{"formula": "Co3I14Li6", "sg": "P-1, triclinic", "xc": "r2SCAN+rVV10", "volume [Å³/atom]": 36}
{"formula": "BaCl5K2Li", "sg": "I4/mcm, tetragonal", "xc": "PBE", "volume [Å³/atom]": 27}
{"formula": "Mn3O5", "sg": "C2/c, monoclinic", "xc": "r2SCAN+U", "volume [Å³/atom]": 10}
{"formula": "HgMn2Po4", "sg": "Fd-3m, cubic", "xc": "r2SCAN", "volume [Å³/atom]": 33}
{"formula": "BaBiF6K", "sg": "P3, trigonal", "xc": "HSE06", "volume [Å³/atom]": 17}
{"formula": "B5IO9Pb2", "sg": "Pnn2, orthorhombic", "lab value": "volume 12.98 Å³/atom (293 K, diffraction)", "xc": "r2SCAN", "volume [Å³/atom]": 13}
{"formula": "CdKSSbTe2", "sg": "Cmc21, orthorhombic", "xc": "r2SCAN", "volume [Å³/atom]": 32}
{"formula": "CsMn3O6", "sg": "Cm, monoclinic", "xc": "r2SCAN", "volume [Å³/atom]": 16}
{"formula": "K2Ba3Se3S3", "sg": "Pmm2", "xc": "r2SCAN+rVV10", "volume [Å³/atom]": 33}
{"formula": "TlAuS2", "sg": "P4/mbm", "xc": "HSE06", "volume [Å³/atom]": 26}
{"formula": "Cr2F6Rb", "sg": "P212121, orthorhombic", "xc": "r2SCAN+U", "volume [Å³/atom]": 17}
{"formula": "Br3Cl14P", "sg": "R3, rhombohedral", "xc": "r2SCAN+D3", "volume [Å³/atom]": 29}